Cs₃AuBr₂ [Immm] | GW (G₀W₀@HSE06) | calculated E_gap 5.58 eV
AuCa [Cmcm] | r2SCAN+D4 | calculated E_gap 0.00 eV
Y2TaVO8 [I-4m2] | vdW-DF-C09 | calculated E_gap 3.40 eV
SiO2 [Ibam] | rMGGAC | calculated E_gap 6.92 eV [expt.: SiO2 (amorphous, fused silica): band gap = 8.9 eV]
Mg₄SnGeO₈ [P3m1] | PBEsol | calculated E_gap 2.66 eV
Y2AlInBr8 [P-1] | r2SCAN+rVV10 | calculated E_gap 1.82 eV
WTaGe₂Si₂ [Cm] | HSE06 | calculated E_gap 0.00 eV
SrMgPd₂ [R-3m] | HSE06 | calculated E_gap 0.00 eV
SrCa₄Bi₂O₂ [Pmm2] | r2SCAN | calculated E_gap 0.88 eV
InSnS₃ [P-31m], fixed InGeS₃ cell | rVV10 (remark: doubtful: the gap is so narrow that the bands may be crossed or inverted) | calculated E_gap 0.10 eV
Ba₂AlNbO₆ (barium aluminum niobate) [Fm-3m] | GW (G₀W₀@HSE06) | calculated E_gap 5.16 eV
chalcopyrite CuBS₂ | r2SCAN-L | calculated E_gap 1.92 eV [expt.: band gap = 3.61 eV (powder, UV-Vis diffuse reflectance)]
PdCo8 [I4/mmm], +3% biaxial strain in the (001) plane | PBEsol+DMFT | calculated E_gap 0.00 eV
MgHgZnCdTe₄ [Cm], -3% biaxial strain in (010), no Poisson relaxation | PBEsol+D3(BJ) | calculated E_gap 0.70 eV
Mg₆In₂N [Fm-3m] | r2SCAN+SOC | calculated E_gap 0.00 eV
InGa₃Sb₂As₂ [Pmm2] | HSE06 (remark: doubtful) | calculated E_gap 0.28 eV
Ag₂Al₂SSe₃ [C2], +2.4% [100] uniaxial strain | r2SCAN+rVV10 | calculated E_gap 1.94 eV
NiCu₂Ag [P2/m] | PBEsol | calculated E_gap 0.00 eV
SrIrNiP₂ [I-4m2], fixed CaIrNiP₂ cell | PBEsol | calculated E_gap 0.00 eV
GaAlN₂ [Pmn2₁], -4.5% biaxial strain parallel to (001) | HSE06 | calculated E_gap 4.41 eV
In₃AlGa₂P₅Bi [Cm] | r2SCAN+SOC (remark: doubtful: the gap is so narrow that the bands may be crossed or inverted) | calculated E_gap 0.09 eV
rocksalt lead selenide | LDA | calculated E_gap 0.27 eV [expt.: band gap = 0.27 eV (powder, diffuse reflectance)]
Sn4S6TeSe [P3m1] | HSE06+D3(BJ) | calculated E_gap 1.42 eV
CaSr3S4 [P4/mmm] | HSE06 | calculated E_gap 3.40 eV